Calculated properties

According to r²SCAN+D3(BJ), ThSe₂Cl₂ in C2/m, monoclinic ((001) plane strained biaxially by -3%) (remark: without LO-TO splitting) has a highest optical phonon frequency at Γ of 296 1/cm.
According to hybrid DFT (HSE06), LaRhSi in P4/nmm, tetragonal (remark: doubtful: it relaxed to a cell whose proportions differ from the given one's by over 8%; without LO-TO splitting) has a highest optical phonon frequency at Γ of 352 1/cm.
According to DFT (r2SCAN), SnGeSi6 in Pmm2 (+3% shear strain between [010] and [001]) (remark: without LO-TO splitting) has a highest optical phonon frequency at Γ of 489 1/cm.
At the DFT (r2SCAN) level, Sc₂ZnGeN₄ in I4̄, tetragonal ((110) plane strained biaxially by +1.6%) (remark: without LO-TO splitting) shows a highest optical phonon frequency at Γ of 685 1/cm.
According to hybrid DFT (HSE06), Bi₂O₂Se in I4/mmm, tetragonal ((100) plane strained biaxially by +1%) (remark: without LO-TO splitting) has a highest optical phonon frequency at Γ of 434 1/cm.
At the AM05 level, Ca₂SF₂ in P3̄m1, trigonal (shear strain of +4.5% between the [0001] and [11̄00] directions) (remark: without LO-TO splitting) shows a highest optical phonon frequency at Γ of 333 1/cm.
At the DFT-LDA level, InCuSb in F-43m (remark: without LO-TO splitting) shows a highest optical phonon frequency at Γ of 128 1/cm.
According to DFT (r2SCAN), Ca₃SiO in Imma, orthorhombic (remark: without LO-TO splitting) has a highest optical phonon frequency at Γ of 396 1/cm.
At the DFT (r2SCAN) level, TiO₂-II in Pbcn, orthorhombic (-1.2% uniaxial strain parallel to [010]) (remark: without LO-TO splitting) shows a highest optical phonon frequency at Γ of 825 1/cm. In experiments on unstrained TiO2 (rutile, P42/mnm), the highest zone-centre phonon is 826 cm⁻¹ (B2g, highest Raman-active mode).
At the PET-OMat-S (machine-learned potential) level, WTaAl₁₀ in P312, trigonal (remark: without LO-TO splitting) shows a highest optical phonon frequency at Γ of 374 1/cm.
At the rVV10 level, NbS₂ in P6₃/mmc, hexagonal (constrained to the NbSe₂ lattice) (remark: without LO-TO splitting) shows a highest optical phonon frequency at Γ of 357 1/cm. Measurements on unstrained NbS2 (3-layer polytype, R3m) find a highest zone-centre phonon of 450 cm⁻¹ (Raman spectroscopy).
At the DFT (r2SCAN) level, BeHgCd2S4 in R3m (remark: without LO-TO splitting) shows a highest optical phonon frequency at Γ of 608 1/cm.